First-principles data

## Cu2ZnGeTe4 (I-42m)
optB88-vdW results
volume: 28.9 Å³ per atom

## NiAs-type ScTe
MACE-MPA-0 (machine-learned potential) results
volume: 25.6 Å³ per atom

## TaAl (P-3m1)
SCAN results
volume: 16.8 Å³ per atom

## Ti<sub>2</sub>RuMo (P4/mmm)
DFT-PBEsol results
volume: 14.7 Å³ per atom

## AgCuTi<sub>2</sub> (P3m1)
DFT-PBEsol results
volume: 15.5 Å³ per atom

## zinc-blende CdSe (F-43m)
vdW-DF-C09 results
volume: 28.5 Å³ per atom
experiment: CdSe (P63mc): volume = 28.05 Å³/atom (diffraction)

## Na<sub>2</sub>AuSn (F-43m)
PET-OMAD-S (machine-learned potential) results
volume: 20.8 Å³ per atom

## SrCd<sub>2</sub>As<sub>2</sub> (P-3m1)
DFT (LDA) results
volume: 24.1 Å³ per atom

## Zr2N2S (P-3m1)
DFT-PBEsol results
volume: 14.2 Å³ per atom
experiment: volume = 14.43 Å³/atom (diffraction)

## fluorite-type HgF<sub>2</sub>, -1.6% uniaxial deformation along [111]
PBE+D3(BJ) results
volume: 14.6 Å³ per atom
experiment: unstrained HgF2 (Fm-3m): volume = 14.17 Å³/atom (diffraction)

## zinc-blende ZnSe (F-43m)
vdW-DF-cx results
volume: 23.3 Å³ per atom
experiment: volume = 22.55 Å³/atom (diffraction)

## ZrNbC<sub>2</sub> (P4/mmm)
DFT (LDA) results
volume: 11.5 Å³ per atom